According to rSCAN, AgCuI2 (P21/m) (remark: doubtful: it includes the strain energy of another functional's geometry) has a ΔHf of -0.32 eV atom⁻¹.
According to LDA, InI (indium(I) iodide) (Cmcm) (remark: doubtful: it includes the strain energy of another functional's geometry) has a ΔHf of -0.64 eV atom⁻¹. Measurements on InI (Cmcm) find a formation enthalpy of -116.4 kJ/mol, or -0.6032 eV/atom (298 K).
According to GGA-PBEsol, Hf4Nb2CN5 (P3m1) has a ΔHf of -1.55 eV atom⁻¹.
According to PW91, rock-salt scandium phosphide (Fm-3m) (remark: doubtful: it includes the strain energy of another functional's geometry) has a ΔHf of -1.54 eV atom⁻¹. Measurements on it find a formation enthalpy of -343 kJ/mol, or -1.78 eV/atom (298 K, Knudsen effusion at 1767-2209 K).
At the optB88-vdW level, 3R-tungsten disulfide (R3m) (remark: doubtful: it includes the strain energy of another functional's geometry) shows a ΔHf of -1.03 eV atom⁻¹. As measured, WS2 (P63/mmc) has a formation enthalpy of -62 kcal/mol (298 K).
At the GGA-PBEsol level, NbO7Y3 (Cmcm) shows a ΔHf of -3.45 eV atom⁻¹.
At the MS2 level, ordered Ge2Sn0.5Si0.5N4 (Pm) (remark: doubtful: it includes the strain energy of another functional's geometry) shows a ΔHf of -0.13 eV atom⁻¹.
According to GGA-PBEsol, PaSb2 (protactinium diantimonide) (P4/nmm) has a ΔHf of -0.53 eV atom⁻¹.